Simulation summary

B2 TiBe by r2SCAN → volume per atom 12.6 A^3/atom
Nb5Al [No. 65] by r2SCAN → volume per atom 17.6 A^3/atom
ScZr2In [No. 123] by r2SCAN → volume per atom 22.5 A^3/atom
Ni2Pd13 [No. 2] by r2SCAN → volume per atom 14.5 A^3/atom
ordered CdTe0.75Se0.25 [No. 25] by r2SCAN+rVV10 → volume per atom 33.0 A^3/atom
Tm2NbCo2 [Immm] by r2SCAN → volume per atom 18.5 A^3/atom
Cu3Sn [No. 63] by r2SCAN → volume per atom 14.0 A^3/atom; vs measured: volume 14.29 Å³/atom (293 K, diffraction)
InAl2N3 [Cmc21] by r2SCAN+rVV10 → volume per atom 11.8 A^3/atom